DFT-r2SCAN run on MgB4N4 (P-3m1) finished: energy of formation = -0.90 eV per atom
DFT-r2SCAN run on ZrSi2N4 (P31) finished: energy of formation = -1.36 eV per atom
r2SCAN+U+rVV10 run on NiPd2F6 (P21/c) finished: energy of formation = -1.68 eV per atom
DFT-r2SCAN run on W2RhZn (Cmme) finished: energy of formation = -0.18 eV per atom
DFT-r2SCAN run on RuAl2Sn4 (C2) finished: energy of formation = -0.25 eV per atom
DFT-r2SCAN run on Mg3ZrO5 (C2/m) finished: energy of formation = -3.08 eV per atom
r2SCAN+U run on copper monoxide (P42/mmc) finished: energy of formation = -0.80 eV per atom [experimental value: CuO (C2/c): formation enthalpy = -37.1 kcal/mol (298 K)]
r2SCAN+rVV10 run on CuAuTa2Se5 (P21/m) finished: energy of formation = -0.64 eV per atom
DFT-r2SCAN run on Fe2Pt3Si (C2/m) finished: energy of formation = -0.35 eV per atom
r2SCAN+U run on CuCoF3 (P21/c) finished: energy of formation = -1.93 eV per atom
DFT-r2SCAN run on titanium disilicide (I4/mmm) finished: energy of formation = -0.32 eV per atom [experimental value: TiSi2 (Fddd): formation enthalpy = -170 kJ/mol (give or take 0.029, by high-temperature calorimetry)]
DFT-r2SCAN run on CrHf3N5 (C2/m) finished: energy of formation = -1.64 eV per atom
r2SCAN+U run on CuMnO2 (C2/c) finished: energy of formation = -1.49 eV per atom
DFT-r2SCAN run on Be3In2O4 (P-4m2) finished: energy of formation = -2.13 eV per atom
DFT-r2SCAN run on Cu2RuWO6 (P-1) finished: energy of formation = -1.37 eV per atom
DFT-r2SCAN run on NaBaBO3 (C2/m) finished: energy of formation = -2.74 eV per atom
r2SCAN+rVV10 run on Ga(CO3)F (C2221) finished: energy of formation = -1.89 eV per atom
r2SCAN+rVV10 run on ZrTaV2Se6 (Pmc21) finished: energy of formation = -1.15 eV per atom
DFT-r2SCAN run on NiSiSb (P21/c) finished: energy of formation = -0.14 eV per atom
r2SCAN+rVV10 run on Al2TiTe5 (P63/mmc) finished: energy of formation = -0.52 eV per atom
DFT-r2SCAN run on MgVBe2 (P3m1) finished: energy of formation = 0.21 eV per atom
DFT-r2SCAN run on MnCo3Ge (R3m) finished: energy of formation = -0.13 eV per atom
DFT-r2SCAN run on Si2CO6 (R-3) finished: energy of formation = -2.45 eV per atom
r2SCAN+rVV10 run on Bi2ZrO5 (P21/c) finished: energy of formation = -2.23 eV per atom